Simulation summary

Task: estimate the G0W0@r2SCAN result for triclinic RaAs$_{8}$ (space group P-1, #2).
Answer: electrons' onset of fast impact ionisation by G0W0 3.97 eV, computed band gap by G0W0, as the ionisation rates use it 1.17 eV, holes' onset of fast impact ionisation by G0W0 3.7 eV and lifetime of electrons 15 eV above the conduction bottom by G0W0 0.48 fs

Task: estimate the G0W0@r2SCAN result for InTeS (space group P21/c).
Answer: electrons' onset of fast impact ionisation by G0W0 5.2 eV, computed band gap by G0W0, as the ionisation rates use it 0.70 eV, holes' onset of fast impact ionisation by G0W0 4.1 eV and lifetime of electrons 15 eV above the conduction bottom by G0W0 0.54 fs

Q: What does G0W0@r2SCAN give for Sr7W4O19 (space group C2/m)?
A: The electrons' onset of fast impact ionisation by G0W0 is 9.67 eV, the computed band gap by G0W0, as the ionisation rates use it is 4.78 eV, the holes' onset of fast impact ionisation by G0W0 is 14.6 eV and the lifetime of electrons 15 eV above the conduction bottom by G0W0 is 1.36 fs.

Q: What does G0W0@r2SCAN give for rhombohedral Mg$_{3}$MoO$_{6}$ (space group R-3, #148)?
A: The electrons' onset of fast impact ionisation by G0W0 is 9.94 eV, the computed band gap by G0W0, as the ionisation rates use it is 4.57 eV, the holes' onset of fast impact ionisation by G0W0 is 5.1 eV and the lifetime of electrons 15 eV above the conduction bottom by G0W0 is 1.65 fs.

When ZnSnP2 (I-42d) is measured, the band gap is 1.68 eV.
Q: What does G0W0@r2SCAN give for chalcopyrite ZnSnP2 (space group I-42d)?
A: The electrons' onset of fast impact ionisation by G0W0 is 5.14 eV, the computed band gap by G0W0, as the ionisation rates use it is 1.72 eV, the holes' onset of fast impact ionisation by G0W0 is 4.6 eV and the lifetime of electrons 15 eV above the conduction bottom by G0W0 is 0.49 fs.

Task: estimate the G0W0@r2SCAN result for hexagonal InAlSe$_{3}$ (space group P6$_{1}$, #169).
Answer: electrons' onset of fast impact ionisation by G0W0 6.54 eV, computed band gap by G0W0, as the ionisation rates use it 3.03 eV, holes' onset of fast impact ionisation by G0W0 4.1 eV and lifetime of electrons 15 eV above the conduction bottom by G0W0 0.60 fs

Q: What does G0W0@r2SCAN give for trigonal lithium zirconium chloride (space group P-31m, #162)?
A: The electrons' onset of fast impact ionisation by G0W0 is 9.14 eV, the computed band gap by G0W0, as the ionisation rates use it is 6.33 eV, the holes' onset of fast impact ionisation by G0W0 is 13.4 eV and the lifetime of electrons 15 eV above the conduction bottom by G0W0 is 1.50 fs.

Experimentally, InSbSe3 (Pnma) has a band gap of 0.92 eV (optical measurement).
Task: estimate the G0W0@r2SCAN result for orthorhombic InSbSe$_{3}$ (space group Pnma, #62).
Answer: electrons' onset of fast impact ionisation by G0W0 4.99 eV, computed band gap by G0W0, as the ionisation rates use it 1.60 eV, holes' onset of fast impact ionisation by G0W0 3.2 eV and lifetime of electrons 15 eV above the conduction bottom by G0W0 0.54 fs

When InPS4 (I-4) is measured, the band gap is 3.44 eV.
Task: estimate the G0W0@r2SCAN result for tetragonal InPS$_{4}$ (space group I-4, #82).
Answer: electrons' onset of fast impact ionisation by G0W0 6.46 eV, computed band gap by G0W0, as the ionisation rates use it 4.05 eV, holes' onset of fast impact ionisation by G0W0 5.5 eV and lifetime of electrons 15 eV above the conduction bottom by G0W0 0.62 fs

Q: What does G0W0@r2SCAN give for trigonal potassium sulfite (space group P-3m1, #164)?
A: The electrons' onset of fast impact ionisation by G0W0 is 9.59 eV, the computed band gap by G0W0, as the ionisation rates use it is 8.35 eV and the lifetime of electrons 15 eV above the conduction bottom by G0W0 is 2.01 fs.

Q: What does G0W0@r2SCAN give for orthorhombic CaZnO$_{2}$ (space group Pnma, #62)?
A: The electrons' onset of fast impact ionisation by G0W0 is 10.54 eV, the computed band gap by G0W0, as the ionisation rates use it is 4.30 eV, the holes' onset of fast impact ionisation by G0W0 is 16.9 eV and the lifetime of electrons 15 eV above the conduction bottom by G0W0 is 1.42 fs.

As measured, YVO4 (I41/amd) has a band gap of 3.8 eV (zircon, single crystal, optical absorption and reflectance).
Task: estimate the G0W0@r2SCAN result for zircon-type yttrium orthovanadate.
Answer: electrons' onset of fast impact ionisation by G0W0 9.15 eV, computed band gap by G0W0, as the ionisation rates use it 5.21 eV, holes' onset of fast impact ionisation by G0W0 16.4 eV and lifetime of electrons 15 eV above the conduction bottom by G0W0 1.35 fs

Q: What does G0W0@r2SCAN give for orthorhombic CsCl$_{3}$ (space group Pnma, #62)?
A: The electrons' onset of fast impact ionisation by G0W0 is 11.8 eV, the computed band gap by G0W0, as the ionisation rates use it is 6.05 eV, the holes' onset of fast impact ionisation by G0W0 is 12.5 eV and the lifetime of electrons 15 eV above the conduction bottom by G0W0 is 2.79 fs.

Task: estimate the G0W0@r2SCAN result for spinel zinc gallate (space group Fd-3m, #227).
Answer: electrons' onset of fast impact ionisation by G0W0 12.9 eV, holes' onset of fast impact ionisation by G0W0 12.1 eV, lifetime of electrons 15 eV above the conduction bottom by G0W0 4.12 fs and computed band gap by G0W0, as the ionisation rates use it 4.98 eV

Task: estimate the G0W0@r2SCAN result for trigonal CaAs$_{2}$O$_{6}$ (space group P-31m, #162).
Answer: electrons' onset of fast impact ionisation by G0W0 13.15 eV, computed band gap by G0W0, as the ionisation rates use it 6.66 eV, holes' onset of fast impact ionisation by G0W0 9.2 eV and lifetime of electrons 15 eV above the conduction bottom by G0W0 4.19 fs

Measurements on GeS2 (phase not stated) find a band gap of 3.4 eV.
Task: estimate the G0W0@r2SCAN result for orthorhombic germanium disulfide (space group Fdd2, #43).
Answer: electrons' onset of fast impact ionisation by G0W0 7.32 eV, computed band gap by G0W0, as the ionisation rates use it 4.15 eV, holes' onset of fast impact ionisation by G0W0 5.7 eV and lifetime of electrons 15 eV above the conduction bottom by G0W0 0.74 fs

Task: estimate the G0W0@r2SCAN result for Ag2HgSnTe2S2 (space group C2, #5).
Answer: electrons' onset of fast impact ionisation by G0W0 4.87 eV, computed band gap by G0W0, as the ionisation rates use it 0.49 eV, holes' onset of fast impact ionisation by G0W0 3.6 eV and lifetime of electrons 15 eV above the conduction bottom by G0W0 0.56 fs

Task: estimate the G0W0@r2SCAN result for monoclinic Cs$_{2}$BeO$_{2}$ (space group P2$_{1}$/c, #14).
Answer: electrons' onset of fast impact ionisation by G0W0 8.6 eV, computed band gap by G0W0, as the ionisation rates use it 5.04 eV and lifetime of electrons 15 eV above the conduction bottom by G0W0 2.47 fs

Task: estimate the G0W0@r2SCAN result for monoclinic Ag$_{2}$HgSiSeS$_{3}$ (space group Cm, #8).
Answer: electrons' onset of fast impact ionisation by G0W0 6.93 eV, computed band gap by G0W0, as the ionisation rates use it 1.45 eV, holes' onset of fast impact ionisation by G0W0 4.9 eV and lifetime of electrons 15 eV above the conduction bottom by G0W0 0.71 fs

Task: estimate the G0W0@r2SCAN result for ScInF6 (space group R-3, no. 148).
Answer: electrons' onset of fast impact ionisation by G0W0 12.97 eV, computed band gap by G0W0, as the ionisation rates use it 10.42 eV and lifetime of electrons 15 eV above the conduction bottom by G0W0 5.53 fs

Q: What does G0W0@r2SCAN give for orthorhombic ScSCl (space group Pmmn, #59)?
A: The electrons' onset of fast impact ionisation by G0W0 is 6.34 eV, the computed band gap by G0W0, as the ionisation rates use it is 3.77 eV, the holes' onset of fast impact ionisation by G0W0 is 11.5 eV and the lifetime of electrons 15 eV above the conduction bottom by G0W0 is 0.57 fs.

Task: estimate the G0W0@r2SCAN result for rhombohedral ScIn$_{3}$S$_{6}$ (space group R3, #146).
Answer: electrons' onset of fast impact ionisation by G0W0 5.04 eV, computed band gap by G0W0, as the ionisation rates use it 2.46 eV, holes' onset of fast impact ionisation by G0W0 3.6 eV and lifetime of electrons 15 eV above the conduction bottom by G0W0 0.54 fs

Task: estimate the G0W0@r2SCAN result for orthorhombic indium diiodide (space group Pnna, #52).
Answer: electrons' onset of fast impact ionisation by G0W0 7.5 eV, computed band gap by G0W0, as the ionisation rates use it 3.78 eV, holes' onset of fast impact ionisation by G0W0 11.5 eV and lifetime of electrons 15 eV above the conduction bottom by G0W0 0.79 fs

When In2Se3 (P61) is measured, the band gap is 1.81 eV (γ).
Task: estimate the G0W0@r2SCAN result for gamma-In2Se3 (space group P61).
Answer: electrons' onset of fast impact ionisation by G0W0 5.94 eV, computed band gap by G0W0, as the ionisation rates use it 2.24 eV, holes' onset of fast impact ionisation by G0W0 3.8 eV and lifetime of electrons 15 eV above the conduction bottom by G0W0 0.58 fs

Task: estimate the G0W0@r2SCAN result for orthorhombic aluminum niobate (space group Cmmm, #65).
Answer: electrons' onset of fast impact ionisation by G0W0 8.85 eV, computed band gap by G0W0, as the ionisation rates use it 3.44 eV, holes' onset of fast impact ionisation by G0W0 6.5 eV and lifetime of electrons 15 eV above the conduction bottom by G0W0 2.14 fs

Q: What does G0W0@r2SCAN give for tetragonal ordered Mg$_{0.6}$Hg$_{0.4}$Se (space group I-4m2, #119)?
A: The electrons' onset of fast impact ionisation by G0W0 is 7.11 eV, the computed band gap by G0W0, as the ionisation rates use it is 1.71 eV, the holes' onset of fast impact ionisation by G0W0 is 4.0 eV and the lifetime of electrons 15 eV above the conduction bottom by G0W0 is 0.65 fs.

Task: estimate the G0W0@r2SCAN result for orthorhombic Cd$_{3}$Te$_{2}$S (space group Cmc2$_{1}$, #36).
Answer: electrons' onset of fast impact ionisation by G0W0 6.79 eV, holes' onset of fast impact ionisation by G0W0 7.5 eV, lifetime of electrons 15 eV above the conduction bottom by G0W0 0.59 fs and computed band gap by G0W0, as the ionisation rates use it 1.98 eV

Task: estimate the G0W0@r2SCAN result for tetragonal Ba$_{2}$HfO$_{4}$ (space group I4/mmm, #139).
Answer: electrons' onset of fast impact ionisation by G0W0 9.21 eV, computed band gap by G0W0, as the ionisation rates use it 5.33 eV, holes' onset of fast impact ionisation by G0W0 10.5 eV and lifetime of electrons 15 eV above the conduction bottom by G0W0 1.17 fs

Q: What does G0W0@r2SCAN give for MgHg2CdTe4 (space group I-42m)?
A: The electrons' onset of fast impact ionisation by G0W0 is 5.74 eV, the computed band gap by G0W0, as the ionisation rates use it is 1.21 eV, the holes' onset of fast impact ionisation by G0W0 is 3.6 eV and the lifetime of electrons 15 eV above the conduction bottom by G0W0 is 0.55 fs.

Q: What does G0W0@r2SCAN give for cubic Sc$_{2}$Ti$_{2}$O$_{7}$ (space group Fd-3m, #227)?
A: The electrons' onset of fast impact ionisation by G0W0 is 7.13 eV, the computed band gap by G0W0, as the ionisation rates use it is 4.15 eV, the holes' onset of fast impact ionisation by G0W0 is 17.0 eV and the lifetime of electrons 15 eV above the conduction bottom by G0W0 is 0.52 fs.

Q: What does G0W0@r2SCAN give for orthorhombic silicon diarsenide?
A: The electrons' onset of fast impact ionisation by G0W0 is 4.76 eV, the computed band gap by G0W0, as the ionisation rates use it is 1.70 eV, the holes' onset of fast impact ionisation by G0W0 is 4.6 eV and the lifetime of electrons 15 eV above the conduction bottom by G0W0 is 0.48 fs.

As measured, SnS (Pnma) has a band gap of 1.08 eV (300 K, optical absorption).
Task: estimate the G0W0@r2SCAN result for TlI-type tin monosulfide.
Answer: electrons' onset of fast impact ionisation by G0W0 4.53 eV, computed band gap by G0W0, as the ionisation rates use it 0.64 eV, holes' onset of fast impact ionisation by G0W0 4.3 eV and lifetime of electrons 15 eV above the conduction bottom by G0W0 0.47 fs